Simulation summary

Measurements on GaPO4 (P3121) find a volume of 12.74 Å³/atom (293 K, diffraction). DFT-r2SCAN gives GaPO4 [I-4] a cell volume per atom of 14.9 Å³/atom.

DFT-PBEsol gives NbAg [Cmme] an average DOS within approximately ±0.4 eV of the Fermi level of 0.652 states/eV per atom.

TM gives Au4In4SnBi [P3m1] (1 + 1 superlattice) (remark: doubtful: it includes the strain energy of another functional's geometry) an enthalpy of formation of 0.02 eV per atom.

DFT-r2SCAN gives ordered CoZnSn0.5Ge0.5 [Cm] (2:2 superlattice) a cell volume per atom of 15.6 Å³/atom.

DFT-HSE06 gives Cu5Pt5InPb [Pmmm] (1:1 superlattice) a calculated electronic band gap of 0.00 eV.

DFT-PBEsol predicts that wurtzite-derived zinc antimony nitride has a cell volume per atom of 12.9 Å³/atom.

DFT (LDA) predicts that BaSrC4 [Cm] (1 + 1 superlattice) has a me* of 0.54 m0.

DFT-r2SCAN predicts that LiPdAu [Imma] (1:1 superlattice) has a cell volume per atom of 17.9 Å³/atom.

DFT-PBEsol predicts that ordered MnFe2Sn0.5Si0.5 [P4/nmm] (2:2 superlattice) (remark: doubtful: the average over energy may be far from the value at the Fermi level itself, and can even change the other way) has a spin polarization around the Fermi energy of 53.87 %.

revTPSS predicts that NbPt [Pmma] has an average DOS within approximately ±0.4 eV of the Fermi level of 0.818 states/eV per atom.

SevenNet-0 (machine-learned potential) predicts that Y5C [R-3m] has an elastic stiffness constant C44 of 9.60 GPa, a highest Γ-point phonon frequency of the simulation cell of 357.1 cm⁻¹, a Hill-averaged Poisson ratio of 0.380, a longitudinal acoustic velocity (polycrystalline average) of 3.759 km/s, a shear sound speed (polycrystalline) of 1.654 km/s and a Debye temperature derived from elastic moduli of 183.5 K.

r2SCAN+D3(BJ) gives a sheet of Sb2SSe2 an enthalpy of formation of -0.24 eV per atom.

rev-vdW-DF2 predicts that a nanosheet of SnAsSe3 (2L, parallel orientation, Se eclipsing Se) has a calculated electronic band gap of 0.00 eV.

BLYP gives Ba2Sr2Pt2AuZn [P3m1] (4:4 superlattice) (remark: doubtful: it includes the strain energy of another functional's geometry) an enthalpy of formation of -0.74 eV per atom.

DFT-PBEsol gives LiCuGeSe3 [P1] (2:2 superlattice) a mean Li–neighbor distance (4 nearest neighbors) of 2.499 Å.

r2SCAN+D3(BJ) predicts that a nanosheet of SrH2S2 (parallel-stacked bilayer, H on top of S) has an electron affinity χ of 1.30 eV.

DFT-r2SCAN predicts that Ag2ScAlO4 [P2/c] (2:2 superlattice) has a hole effective mass mh* harmonically averaged over directions of 1.624 m0.

DFT-r2SCAN predicts that HfNi2Si2 [I4/mmm] has a cell volume per atom of 13.3 Å³/atom.

DFT-PBEsol gives Ba2GaNbO6 [Fm-3m] (remark: doubtful) a hole effective mass mh* harmonically averaged over directions of 1.278 m0.

DFT-r2SCAN gives Sr4CaCdN2Bi2 [P4/mmm] (2:2 superlattice) a cell volume per atom of 26.3 Å³/atom.

DFT-HSE06 gives ZnSnAsP [P-4] (2:2 superlattice) a me* of 0.07 m0.

DFT-HSE06 predicts that UBiTe [P4/nmm] has an average DOS within approximately ±0.4 eV of the Fermi level of 0.420 states/eV per atom, a spin polarization around the Fermi energy of 63.69 % and a largest atomic spin magnetic moment of 2.711 μ_B.

DFT-HSE06 gives Ta2Mo2CoIrRh2 [Pmmm] (2:2 superlattice) an average DOS within approximately ±0.4 eV of the Fermi level of 0.596 states/eV per atom.

DFT-HSE06 predicts that BeAl2Te4 [I-4] has a cell volume per atom of 28.9 Å³/atom.